First-principles data

Q: What does HSE give for Cs₃SO₄H (space group P4̄3m, cubic)?
A: The lattice constant a is 6.022 Å, the density is 3.770 g/cm³ and the mean distance to the nearest neighbour is 2.162 Å.

Q: What does HSE give for CaPb2SnTe4 (space group P2/m)?
A: The lattice constant a is 7.911 Å, the lattice constant b is 4.557 Å, the lattice constant c is 7.914 Å, the density is 6.690 g/cm³, the mean distance to the nearest neighbour is 3.210 Å and the β of the conventional cell is 109.5 °.

Q: What does r²SCAN give for ScVSi (space group P4/nmm, tetragonal)?
A: The lattice constant a is 3.721 Å, the lattice constant c is 7.180 Å, the density is 4.142 g/cm³, the mean distance to the nearest neighbour is 2.610 Å and the mean distance from V to its 8 nearest neighbours is 2.587 Å.

Task: estimate the HSE result for Pd₃PtAg₂S₆ (space group P3̄m1, trigonal) (under 16 GPa).
Answer: lattice constant a 6.747 Å, lattice constant c 4.847 Å, density 8.016 g/cm³, mean distance to the nearest neighbour 2.341 Å, shortest distance from S to its first shell of neighbours 2.283 Å and longest distance from S to its first shell of neighbours 2.342 Å

Q: What does r²SCAN give for LaAuSn (space group P6₃mc, hexagonal)?
A: The lattice constant a is 4.761 Å, the lattice constant c is 8.065 Å, the density is 9.538 g/cm³, the mean distance to the nearest neighbour is 2.940 Å, the shortest distance from Sn to its first shell of neighbours is 2.810 Å and the longest distance from Sn to its first shell of neighbours is 2.810 Å.
As measured, it has a = 4.738, c = 7.863 Å (LiGaGe-type hexagonal, single crystal, 296 K, single-crystal XRD).

Task: estimate the r²SCAN result for La₈AgAuAl₂ (space group I4/mmm, tetragonal).
Answer: lattice constant a 5.513 Å, lattice constant c 23.73 Å, density 6.771 g/cm³, mean distance to the nearest neighbour 3.250 Å, shortest distance from Ag to its first shell of neighbours 3.270 Å and longest distance from Ag to its first shell of neighbours 3.270 Å

Q: What does r²SCAN give for Cd₂ZnSe₃ (space group Cm, monoclinic)?
A: The lattice constant a is 7.299 Å, the lattice constant b is 4.217 Å, the lattice constant c is 10.43 Å, the density is 5.455 g/cm³, the mean distance to the nearest neighbour is 2.552 Å and the mean distance from Zn to its 4 nearest neighbours is 2.514 Å.

Q: What does HSE06+D3 give for body-centered cubic SeF₆ (remark: doubtful: two programs disagree under rev-vdW-DF2)?
A: The lattice constant a is 6.041 Å.
When it is measured, a = 5.99 Å (cubic, 193 K).